First-principles data

We ran MACE-MPA-0 (machine-learned potential) on Hg6S4SeTe (P3m1) and found that its enthalpy of formation is -0.14 eV/atom.
When MoN (P63/mmc) (under uniaxial strain of +1.6% in the [0001] direction, other dimensions fixed) is calculated with PBEsol, the average nearest-neighbor distance ⟨dNN⟩ is 2.160 Å, the minimum distance from Mo to its nearest neighbors is 2.143 Å and the maximum distance from Mo to its first-shell neighbors is 2.211 Å.
We ran rVV10 on Sn2PtS3Se3 (Cm) ((001) biaxial strain, ε∥ = +2.4%, ε⊥ = 0) and found that its theoretical lowest direct band-gap energy E_dir is 0.664 eV.
When Co5Pd3 (P-6m2) (+0.5% [0001] uniaxial strain) is calculated with MEAM (force field), the average volume per atom is 12.6 Å^3/atom.
We ran PBEsol on Hf2GeSiO8 (I-4) (remark: without LO-TO splitting) and found that its highest optical phonon frequency at Γ is 850 cm^-1.
When ordered Ga0.5Al0.5N (R-3m) (ε_biax = -1% in the (0001) plane) is calculated with PBEsol, the theoretical lowest direct band-gap energy E_dir is 2.948 eV.
When PdCdP4 (Pc) is calculated with PET-MAD-S 1.6 (machine-learned potential) (remark: without LO-TO splitting), the highest optical phonon frequency at Γ is 456 cm^-1.
When ZrSiCSn (Pmm2) is calculated with LAK (remark: doubtful: it includes the strain energy of another functional's geometry), the enthalpy of formation is 0.42 eV/atom.
We ran PBE+U on EuNiAs (P63/mmc) and found that its magnetization M is 2.32 μB/atom.
We ran SevenNet-0 (machine-learned potential) on PtNiGeSi (Pm) and found that its bulk elastic modulus is 139 GPa.
In experiments on InP0.6As0.4 (alloy, F-43m), the band gap is 0.93 eV (film, 4 K, photoluminescence). When ordered InP0.6As0.4 (R3m) (+1.5% [0001] uniaxial strain) is calculated with PBEsol, the theoretical band gap is 0.00 eV.
When PtMnSi (F-43m) is calculated with PBE, the lowest Γ-point phonon frequency excluding acoustic modes (imaginary reported as negative) is 223.1 cm^-1.
When ScTiCu2 (P4/mmm) (ε_biax = -3.6% in the (001) plane) is calculated with LDA, the magnetization M is 0.08 μB/atom.
When NiCu7 (C2/m) (ε_biax = +2.4% in the (001) plane) is calculated with PET-OMat-S (machine-learned potential), the total energy per atom referenced to zero strain is 10.95 meV atom⁻¹ and the average of the two in-plane principal stresses (tension taken as positive) is 5.896 GPa.
When ZrNb7N8 (C2/m) is calculated with PET-OMAD-S (machine-learned potential), the enthalpy of formation is -1.31 eV/atom.
When Ga3AlIn2N6 (P31m) (under uniaxial strain of +3% in the [1-100] direction, other dimensions fixed) is calculated with r2SCAN, the CBM effective mass is 0.15 mₑ.
When ScTi6Nb (P-6m2) is calculated with MACE-MPA-0 (machine-learned potential), the lowest Γ-point phonon frequency excluding acoustic modes (imaginary reported as negative) is 81.29 cm^-1.
In experiments on GaN (zincblende, F-43m) at ambient pressure, the band gap is 3.27 eV (direct). We ran GW (G0W0 from PBE) on zinc-blende GaN (F-43m) (P = 1.5 GPa) and found that its theoretical band gap is 2.37 eV.
We ran PBEsol on BaSb2 (P21/m) (-1.2% [001] uniaxial strain) and found that its lattice parameter along the a axis is 5.217 Å, its lattice parameter b is 4.401 Å, its c-axis length is 9.041 Å, its density ρ is 6.223 g/cm3, its average nearest-neighbor distance ⟨dNN⟩ is 3.112 Å and its minimum distance from Sb to its nearest neighbors is 2.900 Å.
When ordered Mg0.75Zn0.25O (P4/mmm) is calculated with PBE0+D3(BJ)-ATM, the theoretical band gap is 5.24 eV.
We ran PBE on Ag5CuIn2 (Pmm2) (+3% [010] uniaxial strain) and found that its average volume per atom is 18.4 Å^3/atom.
When HfZrTi2N4 (Pmmm) (+2.4% biaxial strain in the (100) plane) is calculated with revPBE, the DOS within ~0.2 eV of EF is 0.424 states/eV per atom.
When Pd6AlBBi (P-6) (-1.2% uniaxial strain along [0001]) is calculated with PBEsol, the average volume per atom is 14.6 Å^3/atom.
When Fe2Nb2O7 (Ima2) is calculated with r2SCAN, the magnetization M is 0.00 μB/atom.
We ran PBE on CSi3 (Fmm2) and found that its average volume per atom is 15.6 Å^3/atom.
When VCoSi (F-43m) is calculated with PBEsol (remark: without LO-TO splitting), the highest optical phonon frequency at Γ is 374 cm^-1.
We ran MACE-MPA-0 (machine-learned potential) on YSc2In2N5 (R-3m) (ε_biax = -0.5% in the (11-20) plane) and found that its total energy per atom referenced to zero strain is 0.627 meV atom⁻¹ and its average of the two in-plane principal stresses (tension taken as positive) is -1.603 GPa.
When ordered Si0.5Ge0.5 (R3m) (ε_biax = +2.4% in the (0001) plane) is calculated with PBE, the total energy per atom referenced to zero strain is 13.59 meV atom⁻¹ and the average of the two in-plane principal stresses (tension taken as positive) is 3.932 GPa.
We ran PET-OMat-S (machine-learned potential) on ZrTi2PtSi4 (Pm) (+3% [010] uniaxial strain) and found that its average volume per atom is 15.7 Å^3/atom.
We ran PBE+D3(BJ) on GaB5N3Sb3 (C2) and found that its average volume per atom is 18.2 Å^3/atom.
We ran PBE+D3(BJ) on HfSn2S5Se (P3m1) and found that its CBM effective mass is 0.50 mₑ.
When WSe3 (Cmcm) is calculated with PBEsol, the enthalpy of formation is 0.23 eV/atom.